First-principles data

- tetragonal CaSrTe4 in P4/nbm, tetragonal, +0.8% [110] uniaxial strain: DFT-PBEsol volume per atom 31.9 Å^3/atom
- tetragonal MnCa2O3Br in P4/nmm, tetragonal: rVV10 (remark: not the ground state; without LO-TO splitting) highest phonon wavenumber at q = 0 (without LO–TO splitting) 587 1/cm
- rhombohedral Ta4V3 in R-3, rhombohedral: DFT-PBEsol electronic density of states near the Fermi level (within about 0.4 eV) 1.515 states/eV per atom
- Co2CuAl4 in R-3m: optPBE-vdW volume per atom 13.4 Å^3/atom
- hexagonal Fe4BaO7 in P63/m, hexagonal: r2SCAN+rVV10 (remark: not the ground state) volume per atom 13.3 Å^3/atom [observed: volume 13.27 Å³/atom (diffraction)]
- tetragonal Pb (metallic lead) in I4/mmm, tetragonal: DFT-PBEsol calculated energy band gap 0.00 eV [observed: Pb (Fm-3m): band gap 0 eV (a metal, no gap)]
- ScNiO3 in Pnma, spins alternating (010) planes: DFT-r2SCAN calculated density 5.267 g cm⁻³, mean distance to the closest neighbouring atom 1.930 Å
- α-sodium cobalt oxide, -0.5% [1-100] uniaxial strain: WC (remark: doubtful) me* 1.07 m0
- tetragonal ZnAgSbO4 in I-4, tetragonal: SevenNet-0 (machine-learned potential) elastic constant C44 17.88 GPa, VRH Poisson's ratio 0.356, polycrystalline P-wave velocity 3.479 km s⁻¹, polycrystalline transverse sound velocity 1.644 km s⁻¹, Debye temperature ΘD from the average sound velocity 213.7 K
- tetragonal Hg4GeSTe4 in I4mm, tetragonal: SevenNet-0 (machine-learned potential) heat of formation -0.10 eV per atom
- trigonal Al5ZrC4 in P3m1, trigonal: DFT-HSE06 electronic density of states near the Fermi level (within about 0.2 eV) 0.250 states/eV per atom
- monoclinic CrSn2Te6 in C2/m, monoclinic: vdW-DF electronic density of states near the Fermi level (within about 0.2 eV) 0.596 states/eV per atom, degree of spin polarisation around EF 3.73 %, maximum local spin moment 2.966 Bohr magnetons